First-principles data

| compound | symmetry | system | measured | method | remark | result |
|---|---|---|---|---|---|---|
| FeRhMnHf | F-43m, #216 | - | - | OFR2 | - | net magnetization 1.10 μB per atom |
| Cr3Ge | Fm-3m, #225 | (111)-plane biaxial strain: -0.5% | - | DFT (LDA) | - | DOS within ~0.2 eV of E_F 1.028 states/eV per atom; average electron speed at the Fermi level 2.817 10⁵ m/s; maximum spin magnetic moment on a single atom 0.000 μB; spin polarization around the Fermi energy -54.71 % |
| calcium carbide (CaC2) | P-1, #2 | - | CaC2 (I4/mmm): highest zone-centre phonon = 1858 cm⁻¹ (Raman) | DFT (LDA) | without LO-TO splitting | highest optical phonon frequency at Γ 1896 1/cm |
| InNiMg5 | P4/mmm, #123 | (001)-plane biaxial strain: +0.75% | - | N12 | - | DOS within ~0.2 eV of E_F 0.382 states/eV per atom; mean in-plane stress σ_∥ (positive = tensile) 0.501 GPa |
| PbEr3B | Pm-3m, #221 | - | - | DFT (r2SCAN) | - | DOS within ~0.2 eV of E_F 1.661 states/eV per atom; spin polarization around the Fermi energy -87.27 %; maximum spin magnetic moment on a single atom 2.859 μB |
| In5Ag8Ni | Amm2, #38 | (001)-plane biaxial strain: -1% | - | PET-OMAD-S (machine-learned potential) | - | energy difference ΔE with respect to the unstrained lattice 1.291 meV atom⁻¹; mean in-plane stress σ_∥ (positive = tensile) -1.195 GPa |
| HgCd5S4Se2 | P3m1, #156 | - | - | SevenNet-0 (machine-learned potential) | - | softest optical mode frequency at q = 0 (negative if unstable) 19.57 1/cm |
| Pt3Ti3Si2Ge | P-6, #174 | - | - | MACE-MPA-0 (machine-learned potential) | - | incompressibility 163 GPa |
| Hg2TlCsSb2 | P-3m1, #164 | - | - | DFT (r2SCAN) | - | softest optical mode frequency at q = 0 (negative if unstable) 15.24 1/cm |
| Na2CsAs | R-3m, #166 | - | - | DFT-PBEsol | - | polycrystalline shear modulus in the Voigt-Reuss-Hill approximation 9.49 GPa; E_VRH 22.85 GPa; elastic stiffness c11 46.64 GPa; elastic stiffness c12 11.24 GPa; elastic stiffness c13 1.63 GPa; elastic stiffness c33 14.68 GPa |
| NiPt6Fe | P4/mmm, #123 | (001)-plane biaxial strain: +2% | - | DFT (r2SCAN) | - | DOS within ~0.2 eV of E_F 1.119 states/eV per atom; spin polarization around the Fermi energy -9.58 %; maximum spin magnetic moment on a single atom 0.769 μB |
| MgAl2Nb6C3 | Cm | Cm order with 33% unlike pairs | - | r²SCAN+D3(BJ) | - | E_form -0.52 eV atom⁻¹ |
| WAlO4 | Cmmm | +1.5% uniaxial strain along [010] | - | PET-OMAD-S (machine-learned potential) | - | energy difference ΔE with respect to the unstrained lattice 2.668 meV atom⁻¹; axial stress under uniaxial loading (tensile positive) 5.330 GPa |
| ScYO4 | Cm, #8 | (001)-plane biaxial strain: -0.5% | - | DFT-PBEsol | - | directional harmonic mean hole mass ⟨1/m_h*⟩⁻¹ 1.862 m0; energy difference ΔE with respect to the unstrained lattice 0.563 meV atom⁻¹; mean in-plane stress σ_∥ (positive = tensile) -1.343 GPa |
| YAlTa2O8 | P2 | - | - | DFT (r2SCAN) | - | crystallographic density D_x 7.292 g/cm3; mean nearest-neighbour distance 1.939 Å; lattice parameter along the a axis 4.795 Å; lattice parameter b 5.648 Å; lattice parameter c 5.095 Å; interaxial angle β in the conventional cell 91.44 degrees |
| MgCu2Sr2O2Se2 | I4/mmm, #139 | at a pressure of 16 GPa | - | DFT-PBEsol | - | V/N 14.1 Å^3/atom |
| InSc2S | R-3m, #166 | - | - | MACE-MPA-0 (machine-learned potential) | - | polycrystalline shear modulus in the Voigt-Reuss-Hill approximation 42.50 GPa; E_VRH 107.5 GPa; elastic stiffness c11 127.0 GPa; elastic stiffness c12 42.13 GPa; elastic stiffness c13 52.75 GPa; elastic stiffness c33 137.8 GPa |
| Mo2PtSe4Te2 | P-6m2, #187 | - | - | PBEsol+DMFT | - | largest local d moment surviving at long times in the paramagnet 0.000 μB; maximum equal-time d-shell moment 1.767 μB; quasiparticle mass renormalisation 1.012 |
| BaGe2 | I4/mmm | - | BaGe2 (I41/amd): volume = 27.76 Å³/atom (diffraction) | MACE-MPA-0 (machine-learned potential) | - | V/N 26.3 Å^3/atom |
| Ag2As2SeS | Pc | - | - | r²SCAN+D3(BJ) | - | DOS within ~0.4 eV of E_F 0.413 states/eV per atom |
| Sn2Nb2S7Se | P3m1, #156 | at a pressure of 1 GPa | - | rVV10 | - | lattice parameter along the a axis 3.583 Å; lattice parameter c 23.28 Å; crystallographic density D_x 4.660 g/cm3; mean nearest-neighbour distance 2.565 Å; average distance from the Nb site to its 6 nearest neighbors 2.563 Å |
| Co3Al4 | I4/mmm | - | - | DFT-PBEsol | - | net magnetization 0.35 μB per atom |
| tetragonal calcium titanate | I4/mcm, #140 | under uniaxial strain of +2.4% in the [100] direction, other dimensions fixed | - | DFT (r2SCAN) | - | energy difference ΔE with respect to the unstrained lattice 5.616 meV atom⁻¹; axial stress under uniaxial loading (tensile positive) 6.965 GPa |
| ZnHg2PbTe4 | P-4m2, #115 | - | - | DFT (r2SCAN) | - | directional harmonic mean hole mass ⟨1/m_h*⟩⁻¹ 0.643 m0 |
| Cu8AgAu | P2/m | - | - | DFT (r2SCAN) | - | calculated bandgap energy 0.00 eV |
| CuRu9Fe2 | P4/mmm, #123 | +1.5% biaxial strain in (001), no Poisson relaxation | - | v2-sregTM | - | net magnetization 0.10 μB per atom |
| MgGeP2 | I-42d | - | - | WC | - | energy at which optical absorption first reaches 10 per micrometre 2.104 eV; R(589 nm) 40.85 %; index of refraction at 589 nm 4.492; imaginary part of the refractive index at 589 nm 0.468; index of refraction at 193 nm 1.476; imaginary part of the refractive index at 193 nm 2.530 |
| PtCu | C2 | -2.4% biaxial strain in the (100) plane | - | DFT-PBEsol | doubtful: the average over energy may be far from the value at the Fermi level itself, and can even change the other way | DOS within ~0.2 eV of E_F 0.664 states/eV per atom |
| tetragonal SrSnO3 | I4/mcm | -3% biaxial strain in the (001) plane | unstrained SrSnO3 (Pnma): volume = 13.07 Å³/atom (diffraction) | rigid-ion Morse (force field) | - | V/N 12.9 Å^3/atom |
| InAl2Ru5 | Cmmm, #65 | - | - | PBEsol+DMFT | - | calculated bandgap energy 0.00 eV |
| RuFeP4 | P2/m | -1% biaxial strain in the (001) plane | - | hybrid DFT (HSE06) | - | lattice parameter along the a axis 4.939 Å; lattice parameter b 2.754 Å; lattice parameter c 5.771 Å; crystallographic density D_x 5.940 g/cm3; mean nearest-neighbour distance 2.230 Å; shortest bond length from Fe to its first coordination sphere 2.232 Å |
| CoCl2 | Fm-3m | - | CoCl2 (R-3m): volume = 21.09 Å³/atom (diffraction) | DFT (LDA) | not the ground state | V/N 16.9 Å^3/atom |